RbOs2O6 (Fd-3m): theory against experiment

### Band gap
| source | value | notes |
|---|---|---|
| r2SCAN+rVV10, corrected for spin-orbit coupling | 0.00 eV | calculated |
| rVV10 | 0.00 eV | calculated |
| HSEsol | 0.21 eV | calculated |
| BLYP | 0.00 eV | calculated |
| LDA | 0.00 eV | calculated |
| revTPSS | 0.00 eV | calculated |
| PBEsol | 0.00 eV | calculated |
| PBE | 0.00 eV | calculated |
| r2SCAN+rVV10 | 0.00 eV | calculated |
| BEEF-vdW | 0.00 eV | calculated |
| AM05 | 0.00 eV | calculated |
| HSE06 | 0.00 eV | calculated |
| PBE0 | 0.00 eV | calculated |
| r2SCAN | 0.00 eV | calculated |
| lab | 0 eV | a metal, no gap |

### Lattice constant a
| source | value | notes |
|---|---|---|
| r2SCAN+D3 | 10.09 Å | calculated |
| AM05 | 10.12 Å | calculated |
| PBEsol | 10.12 Å | calculated |
| rev-vdW-DF2 | 10.16 Å | calculated |
| HSE06 | 10.1 Å | calculated |
| r2SCAN | 10.11 Å | calculated |
| PBE | 10.21 Å | calculated |
| MS2 | 10.11 Å | calculated |
| LAK | 10.19 Å | calculated |
| LDA | 10.02 Å | calculated |
| optB88-vdW | 10.18 Å | calculated |
| revPBE+D3 | 10.18 Å | calculated |
| PBE0 | 10.1 Å | calculated |
| vdW-DF3-opt2 | 10.14 Å | calculated |
| lab | 10.114 Å | β-pyrochlore |
| lab | 10.108 Å | 2 K, diffraction |

### Debye temperature
| source | value | notes |
|---|---|---|
| PBE | 461 K | calculated |
| MS2 | 473 K | calculated |
| BLYP | 450 K | calculated |
| AM05 | 472 K | calculated |
| rVV10 | 449 K | calculated |
| revPBE | 457 K | calculated |
| LDA | 474 K | calculated |
| r2SCAN | 466 K | calculated |
| optB86b-vdW | 464 K | calculated |
| vdW-DF3-opt2 | 463 K | calculated |
| RPBE | 456 K | calculated |
| PBEsol | 469 K | calculated |
| rev-vdW-DF2 | 462 K | calculated |
| LAK | 459 K | calculated |
| lab | 230 K | beta-pyrochlore, powder, 1 K, calorimetric, specific heat |
| lab | 186 K | β-pyrochlore |